Computed values

| crystal | space group | case | functional | remark | result | experiment |
|---|---|---|---|---|---|---|
| CaMnF$_6$ | P312, #149 | Sr replacing Ca, 1 out of 6 | PBEsol+DMFT | - | maximum PM-phase persistent d-shell moment 2.945 μ_B; largest instantaneous d-shell magnetic moment 3.096 μ_B | - |
| Rb4IrO4 | C2/m | (010) surface, 6.5 Å film | HSE | - | average distance from each atom to its closest neighbor 2.240 Å; slab thickness d between the centres of the outermost atoms 5.144 Å; shortest interatomic distance d$_{min}$ 1.906 Å | - |
| Hf2NiSi2 | C2/m | - | HSE | - | density of states N(E) averaged over approximately E$_F$ ± 0.2 eV 0.395 states/eV per atom | - |
| Ag$_2$Cu$_3$In | Cm, #8 | - | HSE | doubtful: it includes the strain energy of another functional's geometry | formation energy from the elements 0.0 eV per atom | - |
| infinite-layer SrCuO$_2$ | P4/mmm, #123 | Au replacing Cu, 1 out of 8 | mBEEF | - | density of states N(E) averaged over approximately E$_F$ ± 0.4 eV 0.170 states/eV per atom | - |
| HfV$_2$O$_6$ | C2/m, #12 | (110) face, 6.5-Å-thick slab | HSE | - | electron affinity χ 4.0 eV | - |
| ScHfPd$_6$ | P4/mmm, #123 | - | GGA-PBEsol | - | average volume per atom 15 Å³/atom | - |
| Mg$_2$Zn$_2$S$_3$Se | R3m, #160 | Li replacing Zn (next to 4 S), 1 out of 8 | GGA-PBEsol | - | substitutional energy 0.5 eV | - |
| CsCdN3O6 | R3 | - | HSE | - | theoretical max. energy gap near E$_F$ 4.315 eV; theoretical occupied-unoccupied gap 4.315 eV | - |
| Zn$_3$Cd$_3$B$_2$P$_2$O$_{14}$ | P1, #1 | - | SevenNet-l3i5 (machine-learned potential) | - | average volume per atom 13 Å³/atom | - |
| Rh2Pt5 | C2/m | - | r²SCAN | - | lattice parameter a 8.727 Å; b lattice parameter 3.903 Å; unit cell dimension c 6.184 Å; density ρ 18.82 g/cm³; average distance from each atom to its closest neighbor 2.731 Å; β angle of the conventional unit cell 98.32 degrees | - |
| CsKSSe | P3m1 | - | GGA-PBEsol | - | bulk elastic modulus 16 GPa | - |
| CoVO$_4$ | C2/m, #12 | (100) face, 11.0-Å-thick slab | r2SCAN+rVV10 | - | E$_{surf}$ 1.3 J m-2 | - |
| wolframite-type nickel(II) molybdate | P2/c, #13 | - | GGA-PBEsol | not the ground state | largest single-site spin moment (m$_{max}$) 1.476 μ_B | NiMoO4 (C2/m): ordered moment = 1.45 μB (for Ni, 1.5 K, neutron powder diffraction) |
| CuFeSb | - | (11$\bar{2}$0) surface slab, ~8 Å thick | HSE | - | magnetization M 1.1 μB/atom | - |
| Pt$_2$AgB | R3m, #160 | (11$\bar{2}$0) face, 4.5-Å-thick slab | GGA-PBEsol | - | E$_{surf}$ 1.5 J m-2 | - |